Compound & Space group & Case & measured & Method & Remark & Result \\
\hline
MnCrV$_4$ & P4/mmm & - & - & PBEsol & - & density of states within about 0.4 eV of the Fermi energy 0.886 states/eV per atom \\
Y2HfO5 & Cmcm & (001) surface, 16.1 Å film & - & PET-OMAD-S (machine-learned potential) & - & E$_{surf}$ 1.38 J/m² \\
Ba2ZrSnO6 & Fm-3m & neutral Zr-on-Sn antisite, 40-atom cell, from the pure elements & - & MACE-MPA-0 (machine-learned potential) & - & E$_f$ -4.88 eV \\
TiHf$_2$Ge$_2$ & C2/m & - & - & MACE-MPA-0 (machine-learned potential) & - & ΔH$_f$ -0.59 eV atom⁻¹ \\
Al$_2$GaAuLa & Imm2 & (100)-oriented surface, 4.3 Å thick film & - & r2SCAN & - & average nearest-neighbor distance 2.712 Å; geometric slab thickness excluding atomic radii 2.460 Å; shortest interatomic distance 2.577 Å \\
Ga$_2$CuTe$_4$ & I$\bar{4}$2m & - & - & PBEsol & - & calculated energy band gap 0.00 eV \\
perovskite ZnGeO$_3$ & Pnma & (100)-oriented surface, 7.6 Å thick film & - & r²SCAN+SOC & - & IP 6.85 eV \\
HfSnO4 & P2/c & (001) surface, 10.5 Å film & - & PBEsol & - & IP 6.79 eV \\
PtTeCl$_2$ & P$\bar{1}$ & nanosheet, 2 layers thick & - & rVV10 & - & conduction-band effective mass 0.83 m_e \\
Ga$_2$AuRhSr & Cmme & Co-on-Rh substitution, 1 in every 6 substituted & - & PBEsol & - & density of states within about 0.4 eV of the Fermi energy 0.427 states/eV per atom \\
BaZnAl3 & I-4m2 & (100) surface, 13.4 Å film & - & r²SCAN+SOC & doubtful: the k-mesh, or the interpolation on it, may be too coarse & density of states within about 0.2 eV of the Fermi energy 0.425 states/eV per atom \\
In$_5$NAs$_3$Sb & R3m & - & - & PBEsol & - & Debye temperature from elastic constants 214.6 K \\
In$_2$Sb$_4$S$_8$ClF & Cm & - & - & SOGGA11 & doubtful: it includes the strain energy of another functional's geometry & InSb$_2$S$_4$F–InSb$_2$S$_4$Cl mixing energy (C2/m endmembers as reference) -4.754 meV atom⁻¹ \\
Cu3Ga3SiSe8 & P-4 & Mn substituting for Cu (site 2 of 2), 1 in 6 & - & LDA & doubtful: the moment doesn't fit the electron count, so bands are partly filled on this k-mesh & calculated max. energy gap near E$_F$ 0.669 eV; calculated electronic gap between occupied and empty levels 0.000 eV \\
Pt$_2$Mo & C2/m & - & Pt2Mo (Immm): volume 14.77 Å³/atom (diffraction) & PBEsol & - & volume 14.9 A^3/atom \\
Al$_3$InAs$_3$Sb & P3m1 & - & - & HSE06 & - & volume 25.8 A^3/atom \\
Ga$_3$In$_4$P$_6$As & Imm2 & neutral In vacancy (site 2 of 4), 28 atoms per supercell & - & PBEsol & doubtful & total magnetization of the cell 0.990 Bohr magnetons \\
Ni$_5$Nb & F$\bar{4}$3m & neutral Ni antisite on the Nb site, 24 atoms per supercell & - & PBEsol & - & density of states within about 0.4 eV of the Fermi energy 1.307 states/eV per atom; spin polarisation near the Fermi level -4.56 %; total magnetization of the cell 0.988 Bohr magnetons; maximum local spin moment 0.309 Bohr magnetons \\
Cu$_2$HfSc$_3$ & P4mm & (110)-oriented surface, 6.7 Å thick film & - & PBEsol & - & average nearest-neighbor distance 2.678 Å; geometric slab thickness excluding atomic radii 4.514 Å; shortest interatomic distance 2.626 Å \\
Fe$_4$HfMg & F$\bar{4}$3m & Ni-on-Fe substitution, 1 in every 16 substituted & - & PBEsol & - & density of states within about 0.4 eV of the Fermi energy 0.860 states/eV per atom; spin polarisation near the Fermi level -7.55 %; total magnetization of the cell 22.86 Bohr magnetons; maximum local spin moment 1.670 Bohr magnetons \\
HgCu$_2$GeS$_3$Se & Cm & (010)-oriented surface, 7.8 Å thick film & - & HSE06 & - & IP 6.40 eV \\
Pb$_4$Se$_3$Te & Imm2 & (100)-oriented surface, 12.4 Å thick film & - & HSE06 & - & CBM depth below vacuum 3.49 eV \\
Ca3Pd4Sn2 & C2/m & (010) surface, 4.5 Å film & - & HSE06 & doubtful & density of states within about 0.2 eV of the Fermi energy 0.308 states/eV per atom \\
Rh$_3$Nb & Pm$\bar{3}$m & (111)-oriented surface, 6.7 Å thick film & - & r²SCAN+SOC & - & density of states within about 0.2 eV of the Fermi energy 1.000 states/eV per atom \\